Calculated properties

PBEsol gives Ag4Zn3 (P6/mmm) a bulk modulus of 108 GPa.

PBEsol gives a substitutional C impurity at the B site in PdNi₂B (Cmcm, No. 63) (1 of 6 replaced) a mean density of states in a window of roughly ±0.4 eV centred on EF of 0.703 states/eV per atom.

r²SCAN predicts that a substitutional Hf impurity at the Nb site (site 2 of 2) in β-bismuth orthoniobate (1 of 4 replaced) has a theoretical widest gap in the density of states around EF of 2.338 eV and a theoretical HOMO-LUMO gap of 0.137 eV. When BiNbO4 (P-1) is measured, the optical gap is 3.36 eV (at an unstated temperature, by diffuse reflectance, on a polycrystal).

HISS predicts that Ca₂Cu₃Ga(101̄0) (P6₃/mmc, No. 194) (film thickness 9.2 Å) has a theoretical electronic band gap of 0.00 eV.

r²SCAN gives a substitutional I impurity at the Te site (next to 1 Ag and 2 In) in AgIn₅Te₈ (P4̄2m, No. 111) (1 of 16 replaced) a substitution energy E_sub of 0.32 eV.

GAM predicts that Ag₁₂Sn₃Sb (Fmm2, No. 42) (remark: doubtful: it includes the strain energy of another functional's geometry) has a ΔHf of -0.03 eV per atom.

r²SCAN predicts that a (100)-oriented surface of NaAuO₂ (sodium aurate) (Cmcm, No. 63) (film thickness 3.6 Å) has a VBM depth below vacuum of 5.02 eV.

LAK predicts that Nb substituting for Hf in HfWSi (Pnma) (1 in 8) has a mean density of states in a window of roughly ±0.4 eV centred on EF of 0.385 states/eV per atom.

HSE06 predicts that Pb₂Cd₅Te₇ (P1, No. 1) has a theoretical widest gap in the density of states around EF of 1.538 eV and a theoretical HOMO-LUMO gap of 1.538 eV.

MACE-MPA-0 (machine-learned potential) gives Au₅Ag₆Ga (Immm, No. 71) a lowest zone-centre optic mode frequency (negative when imaginary) of 42.64 cm-1.

HISS gives a neutral O vacancy (next to 1 Mo and 1 V) in VNbMo2O10 (P4mm) (28-atom cell) a net spin magnetization integrated over the cell of 4 μB and a largest single-site spin moment (m_max) of 1.504 μB.

r²SCAN gives a substitutional Pb impurity at the B site in hexagonal boron nitride (1 of 24 replaced) (remark: doubtful: it includes the strain energy of another functional's geometry) a substitution energy E_sub of 7.36 eV.

PBEsol gives ordered PbSnS₁.₅Se₀.₅(101̄0) (R3̄m, No. 166) (film thickness 3.6 Å) a VBM depth below vacuum of 4.41 eV.

sX-LDA predicts that Al₂WO₆ (P3̄1m, No. 162) has a theoretical electronic band gap of 3.51 eV.

LDA predicts that BaRh₂P₂ (I4/mmm, No. 139) has a mean density of states in a window of roughly ±0.4 eV centred on EF of 0.637 states/eV per atom.

OFR2 predicts that ZrNiBi (Cmcm, No. 63) has a theoretical electronic band gap of 0.00 eV.

r²SCAN gives Zr₂MnRh (P4/mmm, No. 123) (remark: doubtful) a mean density of states in a window of roughly ±0.2 eV centred on EF of 0.227 states/eV per atom.

PET-OMat-S (machine-learned potential) predicts that AlB₇Sb₈ (Imm2, No. 44) has a ΔHf of 0.51 eV per atom.

r²SCAN gives a neutral N interstitial in BaLa8Ir4 (P-1) (26-atom cell, from the pure elements) an E_f of -1.81 eV.

PBEsol predicts that a neutral N interstitial in TaP (tantalum monophosphide) (I4₁md, No. 109) (36 atoms/cell) has a theoretical HOMO-LUMO gap of 0.000 eV.

r²SCAN gives a substitutional Ag impurity at the Bi site in Nb₃Bi (Pm3̄n, No. 223) (1 of 8 replaced) a lattice parameter a of 5.340 Å, an average nearest-neighbor distance at the 12-coordinate dopant site of 2.952 Å and a ΔV/V (per-atom volumes) of -0.633 %.

LDA+SOC predicts that RhTeBr (P3m1, No. 156) has a mean atomic volume of 23.5 Å³ per atom.

GFN1-xTB (tight binding) gives a substitutional B impurity at the C site in Si₄CGe₃ (I4̄2m, No. 121) (1 of 8 replaced) a theoretical HOMO-LUMO gap of 0.000 eV.

r2SCAN+SOC predicts that Ti₄Pd (I4/mmm, No. 139) has a mean atomic volume of 16.5 Å³ per atom.

LDA gives Sc₅ZrSb₆(010) (C2/m, No. 12) (film thickness 18.4 Å) a work function of 3.99 eV.

rev-vdW-DF2 gives In substituting for Al in V2Ir3Al (P4/mmm) (1 in 4) a mean density of states in a window of roughly ±0.4 eV centred on EF of 0.816 states/eV per atom.

mBEEF predicts that the (100) surface of KIO2F2 (Pca21) (8.3 Å film) (remark: doubtful: it includes the strain energy of another functional's geometry) has a surface energy σ of 0.27 J m⁻².

PET-OMAD-S (machine-learned potential) gives TiRh₄Al₅ (P4/mmm, No. 123) a ΔHf of -0.94 eV per atom.

HSE06 gives Sc₃Cu₂Ga₃ (Cmcm, No. 63) a mean density of states in a window of roughly ±0.4 eV centred on EF of 0.423 states/eV per atom.

r²SCAN predicts that Ba₂LaAu(110) (P4mm, No. 99) (film thickness 5.5 Å) has a mean density of states in a window of roughly ±0.2 eV centred on EF of 1.386 states/eV per atom.

HSE06 gives the (110) surface of Rh3Cu7 (C2/m) (3.5 Å film) a theoretical electronic band gap of 0.00 eV.

HSE06 gives Zn substituting for Ni (12-fold site) in Ni7As2Te (I4/mmm) (2.86% Zn) a mean density of states in a window of roughly ±0.4 eV centred on EF of 0.441 states/eV per atom.